triclinic BaAuO₄ in P1̄, lattice parameters set to BaCuO₄ values | DD-r2SCANH | theoretical energy gap 2.51 eV
monoclinic BaAl₂O₄ in C2 | HSE | theoretical energy gap 5.62 eV [expt.: BaAl2O4 (P63): optical gap = 6.5 eV (roughly, at 10 K, by ultraviolet excitation spectroscopy, on a powder)]